{"compound": "Ba2BiSbZn", "space_group": "Cmc2_1, No. 36", "method": "PET-OMat-S (machine-learned potential)", "energy of formation [eV per atom]": -0.76}
{"compound": "Mg5Sc3", "space_group": "Cmmm, No. 65", "method": "HSE", "bulk modulus [GPa]": 48}
{"compound": "HfTa", "space_group": "Pm-3m, No. 221", "system": "-0.75% (001) biaxial strain", "method": "PET-OMAD-S (machine-learned potential)", "remark": "without LO-TO splitting", "top optical phonon [cm⁻¹]": 141}
{"compound": "VIr7", "space_group": "P-6m2", "method": "r²SCAN", "volume [Å³ per atom]": 14.0}
{"compound": "BiSc4Se3", "space_group": "I4/mmm, No. 139", "method": "SevenNet-0 (machine-learned potential)", "lowest optical phonon at the zone centre (negative if imaginary) [cm⁻¹]": -47.15}
{"compound": "ordered Sc0.2Al0.8N", "space_group": "Immm, No. 71", "method": "r²SCAN", "longest distance from Al to its first shell of neighbours [Å]": 2.102}
{"compound": "AsF4Na", "space_group": "Pmn2_1, No. 31", "method": "r²SCAN", "calculated band gap [eV]": 4.33}
{"compound": "AsCsNa2Se4", "space_group": "I-42m, No. 121", "method": "AK13", "hole mass (harmonic mean over directions) [m_e]": 2.395}
{"compound": "CuF4Na2", "space_group": "P2_1/c, No. 14", "system": "+2.4% (010) biaxial strain", "method": "HSE", "largest spin moment on one atom [μB]": 0.810}
{"compound": "AsCaIZn", "space_group": "R-3m, No. 166", "method": "LDA", "mean electron mass [electron masses]": 0.14}
{"compound": "Al6C3N2", "space_group": "R-3m, No. 166", "method": "MACE-MPA-0 (machine-learned potential)", "elastic constant C44 [GPa]": 78.01, "Poisson's ratio (Hill average)": 0.282, "longitudinal speed of sound in a polycrystal [km/s]": 10.35, "transverse speed of sound in a polycrystal [km/s]": 5.703, "elastic Debye temperature [K]": 837.6}
{"compound": "SrZrFe4Ge4", "space_group": "C2/m", "method": "LDA", "remark": "doubtful: it includes the strain energy of another functional's geometry", "energy of formation [eV per atom]": -0.36}
{"compound": "NiAs-type MgTe", "space_group": "P63/mmc", "method": "MACE-MPA-0+D3(BJ) (machine-learned potential)", "volume [Å³ per atom]": 25.4, "measured": "MgTe (P63mc): volume = 33.00 Å³/atom (diffraction)"}
{"compound": "Ag4Au2Mn2Pd3", "space_group": "C2/m, No. 12", "system": "FM spin arrangement", "method": "AM05", "remark": "doubtful: it includes the strain energy of another functional's geometry", "energy of formation [eV per atom]": -0.05}
{"compound": "MgSn3Sr2", "space_group": "Cm, No. 8", "method": "HSE", "energy of formation [eV per atom]": -0.51}
{"compound": "BiS3ScSe2Sn2", "space_group": "Cm, No. 8", "system": "+1.2% (001) biaxial strain", "method": "r²SCAN", "volume [Å³ per atom]": 27.4}
{"compound": "F6NO2P", "space_group": "C2/m, No. 12", "system": "+1% (001) biaxial strain", "method": "r2SCAN+D3(BJ)", "longest distance from F to its first shell of neighbours [Å]": 1.623, "strain normal to the (001) plane [%]": -0.647}
{"compound": "Co2HfMoSi4", "space_group": "Pmmm, No. 47", "method": "HSE", "energy of formation [eV per atom]": -0.14}
{"compound": "Mg4La4BiP3O2", "space_group": "Amm2", "method": "GGA-PBEsol", "lowest optical phonon at the zone centre (negative if imaginary) [cm⁻¹]": 72.43}
{"compound": "GeO4W", "space_group": "Pnna, No. 52", "system": "+2% (001) biaxial strain", "method": "TPSS", "calculated band gap [eV]": 1.38}
{"compound": "Y2AuPd3", "space_group": "P4mm", "system": "+1.5% uniaxial strain along [100]", "method": "HISS", "energy relative to the unstrained cell [meV/atom]": 0.757, "uniaxial stress, positive in tension [GPa]": 0.879}
{"compound": "CoNb3Ni2Si3", "space_group": "P3m1, No. 156", "method": "r²SCAN", "density [g/cm³]": 6.572, "mean distance to the nearest neighbour [Å]": 2.395, "lattice constant a [Å]": 3.849, "lattice constant c [Å]": 10.62, "mean distance from the Nb site to its first shell of neighbours [Å]": 2.614}
{"compound": "Al5Ga3P6Sb2", "space_group": "Cm", "method": "GGA-PBEsol", "mean electron mass [electron masses]": 0.18}
{"compound": "Cu4Ni3Pt", "space_group": "P2/m, No. 10", "method": "EAM (force field)", "lowest optical phonon at the zone centre (negative if imaginary) [cm⁻¹]": 87.90}
{"compound": "HfPt2Se5Te", "space_group": "P3m1, No. 156", "system": "+1.5% biaxial strain in (0001), no Poisson relaxation", "method": "HSE", "calculated band gap [eV]": 0.26}
{"compound": "Sr3Pb2O7", "space_group": "I4/mmm", "method": "HSE", "calculated smallest direct gap [eV]": 2.198}
{"compound": "MnB4", "space_group": "Immm", "system": "spins 120° spiral", "method": "LDA", "density of states within about 0.4 eV of the Fermi level [states/eV per atom]": 0.219, "largest spin moment on one atom [μB]": 0.494, "energy relative to the parallel start [meV per Mn atom]": -4.394}
{"compound": "2H delafossite copper aluminum oxide", "system": "applied [1-100]–[0001] shear of +6.75%", "method": "rigid-ion Morse (force field)", "energy relative to the unstrained cell [meV/atom]": -3.931, "shear stress [GPa]": -1.767}
{"compound": "ordered InP0.5As0.5", "space_group": "Pm, No. 6", "system": "+1% (100) biaxial strain", "method": "PET-OMAD-S (machine-learned potential)", "energy relative to the unstrained cell [meV/atom]": 1.804, "mean in-plane stress, positive in tension [GPa]": 1.061}
{"compound": "Ba4SnGe3O12", "space_group": "P1", "system": "-1% biaxial strain in the (001) plane", "method": "HSE", "lattice constant a [Å]": 4.462, "lattice constant b [Å]": 5.819, "lattice constant c [Å]": 13.36, "density [g/cm³]": 5.159, "mean distance to the nearest neighbour [Å]": 1.945, "shortest distance from Ge to its first shell of neighbours [Å]": 1.710}
{"compound": "UBi2", "space_group": "Pnma", "method": "AM05", "remark": "doubtful: it includes the strain energy of another functional's geometry", "energy of formation [eV per atom]": 0.17, "measured": "UBi2 (P4/nmm): formation enthalpy = -102 kJ/mol (298 K)"}
{"compound": "Au8In", "space_group": "I4/mmm, No. 139", "system": "-2.25% [110] uniaxial strain", "method": "optPBE-vdW", "density of states within about 0.2 eV of the Fermi level [states/eV per atom]": 0.317}